Computed values

zircon-type ZrSiO$_{4}$, Se substituting for O, 1 in 32 / DD-RSH-CAM / computed widest gap near the Fermi level 5.726 eV / computed gap between filled and empty levels 5.726 eV [experimental value: undoped ZrSiO4 (I41/amd): band gap = 7.1 eV (estimate from synchrotron-excited luminescence spectra)]
α-arsenic, isolated sheet, 4 layers / rVV10 (remark: doubtful) / work function 4.55 eV [experimental value: As (R-3m): work function = 3.75 eV (flagged relatively uncertain, photoemission)]
barium trisulfide in Aea2, #41 / r2SCAN / formation energy -1.28 eV per atom
CdHfN$_{2}$ (cadmium hafnium nitride) in P3m1, #156 / r2SCAN / mean electron effective mass 0.23 electron masses